[DFT (LDA)] triclinic Al2Ga2Se5Te (#1): average volume per atom = 25.3 Å3/atom
[DFT-r2SCAN] rhombohedral CrF6Zn (#148), +2.4% uniaxial deformation along [0001]: average volume per atom = 11.9 Å3/atom
[DFT-HSE06] tetragonal CdSe2Zn (#123): average volume per atom = 21.2 Å3/atom
[SevenNet-0+D3(BJ) (machine-learned potential)] hexagonal SSeW (#187): average volume per atom = 18.8 Å3/atom
[DFT-HSE06] cubic F6HfTa (#225) (remark: doubtful: a missing or small moment may come from starting with too little spin, or none): average volume per atom = 17.7 Å3/atom
[AM05] tetragonal GaRhSr (#129): average volume per atom = 23.5 Å3/atom
[EAM (force field)] D03-ordered AlFe3: average volume per atom = 12.5 Å3/atom
[SCAN] tetragonal AgAs2Ga3Se2 (#115), (110) plane strained biaxially by +1.2%: average volume per atom = 24.0 Å3/atom
[PET-OMat-S (machine-learned potential)] orthorhombic GeTi3 (#63): average volume per atom = 16.1 Å3/atom
[GAM] orthorhombic AsCdP (#24): average volume per atom = 26.0 Å3/atom
[PET-OMat-S (machine-learned potential)] KCdSb (P63/mmc): average volume per atom = 36.5 Å3/atom
[MACE-MPA-0 (machine-learned potential)] monoclinic GdOSi (#12), -1% uniaxial deformation along [11-20]: average volume per atom = 17.7 Å3/atom
[PET-MAD-S 1.6 (machine-learned potential)] tetragonal Pt5RhY2Zr4 (#139): average volume per atom = 19.6 Å3/atom
[PET-MAD-S 1.6+D3(BJ) (machine-learned potential)] CuPt-ordered AsGa2P: average volume per atom = 21.2 Å3/atom
[DFT (LDA)] BiSeBr (P21/m): average volume per atom = 29.6 Å3/atom
[DFT-PBEsol] rhombohedral C2Ge2Si3 (#160), pressure: 4 GPa: average volume per atom = 14.2 Å3/atom
[DFT-HSE06] Cr2MoRh9 (P-3m1) (remark: doubtful): average volume per atom = 13.7 Å3/atom
[DFT-r2SCAN] SrCo3O4 (P4/mmm) (remark: doubtful): average volume per atom = 13.5 Å3/atom
[DFT (LDA)] rhombohedral BrClSr (#166): average volume per atom = 28.7 Å3/atom
[DFT-PBEsol] tetragonal H4KMgRb (#107): average volume per atom = 16.1 Å3/atom
[DFT (LDA)] orthorhombic CdNa2S2Se2Si (#42): average volume per atom = 24.8 Å3/atom
[MACE-MPA-0 (machine-learned potential)] orthorhombic NiY (#63): average volume per atom = 20.3 Å3/atom; vs measured: NiY (Pnma): volume = 20.34 Å³/atom (diffraction)
[PET-OMat-S (machine-learned potential)] orthorhombic B4Ta3Zr (#25): average volume per atom = 11.9 Å3/atom
[r2SCAN+SOC] trigonal As2In4NP (#156), (10-10) plane strained biaxially by -1.5%: average volume per atom = 24.0 Å3/atom
[PET-OMAD-S+D3(BJ) (machine-learned potential)] triclinic BF4H3O (#2), pressure: 1.5 GPa: average volume per atom = 8.5 Å3/atom; vs measured: BF4H3O (P-1) at ambient pressure: volume = 9.84 Å³/atom (diffraction)
[HISS] tetragonal AgGaZr2 (#123): average volume per atom = 19.2 Å3/atom
[DFT (LDA)] Zr2TiS3Se3 (R3): average volume per atom = 21.1 Å3/atom
[SCAN+rVV10] cubic Lu3MgO (#221), (111) plane strained biaxially by +2%: average volume per atom = 20.7 Å3/atom
[DFT-r2SCAN] MgY2HfO6 (R3): average volume per atom = 12.7 Å3/atom
[rVV10] monoclinic Mo4SeTe7 (#8): average volume per atom = 26.0 Å3/atom
[PET-OMat-S (machine-learned potential)] orthorhombic GeO2 (#46): average volume per atom = 20.0 Å3/atom; vs measured: GeO2 (P42/mnm): volume = 9.20 Å³/atom (diffraction)
[PET-OMAD-S (machine-learned potential)] monoclinic Ag2Al2S3Se (#5): average volume per atom = 21.5 Å3/atom